Simulation summary

- trigonal FeMnCo2Pt8 [P-31m]: r2SCAN+rVV10 volume per atom 14.3 A^3/atom
- tetragonal Rb2TeCl4Br2 [I4/mmm]: HSE06 volume per atom 33.4 A^3/atom
- UCoP2 [P4/nmm]: PET-OMat-S (machine-learned potential) volume per atom 15.7 A^3/atom
- Ba2SrRuS6 [I4/m], at 4.5 GPa: PBEsol volume per atom 22.6 A^3/atom
- monoclinic La3Cu2Sn4 [C2/m], +1% biaxial strain in the (100) plane: HSE06 volume per atom 26.9 A^3/atom
- tetragonal In5SiS4 [I4/m]: HSE06 (remark: doubtful: this method may have relaxed the cell to another structure than the given one) volume per atom 22.4 A^3/atom
- cubic KYHfTiO6 [F-43m]: HSE06 volume per atom 12.5 A^3/atom
- orthorhombic TaCu6Al5 [Cmmm], +0.8% biaxial strain in the (001) plane: PBEsol volume per atom 13.4 A^3/atom
- orthorhombic MgGeS3 [Pnma]: PBEsol volume per atom 18.0 A^3/atom
- ecandrewsite (zinc metatitanate), +1% uniaxial strain along [0001]: HSE06 volume per atom 10.4 A^3/atom
- rhombohedral Ru3Co2Al5 [R-3m]: r²SCAN volume per atom 12.5 A^3/atom
- zinc-blende aluminium nitride, at 6 GPa: SevenNet-0 (machine-learned potential) volume per atom 10.4 A^3/atom; vs expt.: AlN (P63mc) at ambient pressure: volume = 10.43 Å³/atom (diffraction)
- cubic Zr4Rh4SbAs3 [P-43m]: r²SCAN volume per atom 19.2 A^3/atom
- orthorhombic Nd2Cu2Cd [Immm]: PBEsol volume per atom 21.5 A^3/atom
- rhombohedral Au6Ga [R-3], at 5 GPa: PBEsol volume per atom 16.7 A^3/atom
- rhombohedral In4Ge3 [R-3m]: PBEsol volume per atom 23.8 A^3/atom
- Ga2Al4P5As [Cm]: PBEsol volume per atom 20.7 A^3/atom
- rhombohedral Zn3Al2S5Se [R3], +1% biaxial strain in the (0001) plane: PBEsol volume per atom 21.1 A^3/atom
- triclinic C17H15NO4 [P1]: rVV10 (remark: doubtful: the cell isn't fully relaxed) volume per atom 9.2 A^3/atom; vs expt.: volume = 10.02 Å³/atom (293 K, diffraction)
- orthorhombic Rh2Pd3Pt3 [C222]: PET-OMAD-S (machine-learned potential) volume per atom 14.4 A^3/atom
- rhombohedral COS (carbonyl sulphide) [R3m], at 4.5 GPa: optB88-vdW volume per atom 15.9 A^3/atom
- rhombohedral Ba3Ce4O9 [R3]: MACE-MPA-0 (machine-learned potential) volume per atom 19.0 A^3/atom
- tetragonal YRh2B2C [I4/mmm], at 20 GPa: PBEsol volume per atom 11.1 A^3/atom
- B-Ta2O5 [C2/c], +1% biaxial strain in the (001) plane: MACE-MPA-0+D3(BJ) (machine-learned potential) volume per atom 12.2 A^3/atom; vs expt.: unstrained Ta2O5 (Pmmm): volume = 12.73 Å³/atom (diffraction)